Calculated properties

cubic antiperovskite Ca3NSb / r²SCAN / volume 22.9 Å³/atom [observed: volume = 22.87 Å³/atom (diffraction)]
alpha-LiFeO2-type InLiO2 / PBEsol / volume 10.9 Å³/atom
TiKS2 in R-3m, no. 166 / PBE / volume 21.1 Å³/atom
GaBAs2 in R3m / PBE / volume 18.8 Å³/atom
C49 TiSi2 / PBEsol / volume 13.9 Å³/atom [observed: TiSi2 (Fddd): volume = 14.14 Å³/atom (diffraction)]
Au3AgMg4 in Im-3m, no. 229 / PBEsol / volume 17.3 Å³/atom
Si4Ge2CSn in P3m1, no. 156 / PET-MAD-S 1.6 (machine-learned potential) / volume 19.7 Å³/atom
CuPt-ordered In2AsSb in R3m / WC / volume 32.0 Å³/atom
MoReO6 in P4mm, no. 99 / SevenNet-l3i5 (machine-learned potential) / volume 14.0 Å³/atom
Ga7As4Sb3 in R3, no. 146 / PET-OMAD-S (machine-learned potential) / volume 25.0 Å³/atom
Ga8PN5As2 in Imm2, no. 44 / MACE-MPA-0 (machine-learned potential) / volume 15.5 Å³/atom
TiNbCa2O6 in P4/mmm, no. 123 / PBEsol / volume 12.0 Å³/atom
Sn2NiAg5 in Pmm2, no. 25 / r²SCAN / volume 17.7 Å³/atom
Sn3Ge5Si4C4 in Cm / r²SCAN / volume 16.6 Å³/atom
ZrTiPt2Si2 in Pmn21 / PET-MAD-S 1.6+D3(BJ) (machine-learned potential) / volume 15.4 Å³/atom
ordered Ga0.75Al0.25As0.25P0.5Sb0.25 in Pmm2, no. 25 / GFN1-xTB (tight binding) / volume 23.7 Å³/atom
Cs3TeF in Pm-3m / PBEsol / volume 37.9 Å³/atom
Bi2ScFeO6 in R3 / SevenNet-0 (machine-learned potential) / volume 13.5 Å³/atom
CsNiCl3-type CdCsBr3 / r²SCAN / volume 35.2 Å³/atom [observed: CdCsBr3 (P63mc): volume = 34.87 Å³/atom (293 K, diffraction)]
3R-MoS2 in R3m / PET-MAD-S 1.6+D3(BJ) (machine-learned potential) / volume 17.8 Å³/atom [observed: volume = 17.73 Å³/atom (diffraction)]
Pb3SSe2 in P-3m1, no. 164 / MACE-MPA-0 (machine-learned potential) / volume 29.2 Å³/atom
Li3Sb in Immm, no. 71 / PBE / volume 17.9 Å³/atom [observed: Li3Sb (Fm-3m): volume = 17.64 Å³/atom (diffraction)]
ZrTiO4 in C2/m / PBEsol / volume 12.7 Å³/atom
CdZnMgO3 in Cm, no. 8 / PBE+D3 / volume 13.5 Å³/atom
WSeTe in P-3m1 / rev-vdW-DF2 / volume 23.0 Å³/atom
ordered Ga0.5Al0.5As in Pmc2_1, no. 26 / MACE-MPA-0 (machine-learned potential) / volume 23.6 Å³/atom
Cd2SO in P-4m2, no. 115 / SevenNet-l3i5 (machine-learned potential) / volume 21.2 Å³/atom
CdGa2S4 in C2 / r²SCAN / volume 22.8 Å³/atom [observed: CdGa2S4 (I-4): volume = 22.37 Å³/atom (diffraction)]
Pd2CaGe2 in I4/mmm, no. 139 / PBE / volume 19.3 Å³/atom
MoNi3 in Pmmn / MACE-MPA-0 (machine-learned potential) / volume 12.0 Å³/atom [observed: volume = 11.90 Å³/atom (diffraction)]
ordered Ba0.75Sr0.25O in Pm-3m, no. 221 / rigid-ion Morse (force field) / volume 20.0 Å³/atom
SnMn3 in P6_3/mmc, no. 194 / CHGNet 0.3.0 (machine-learned potential) / volume 14.2 Å³/atom [observed: volume = 15.77 Å³/atom (diffraction)]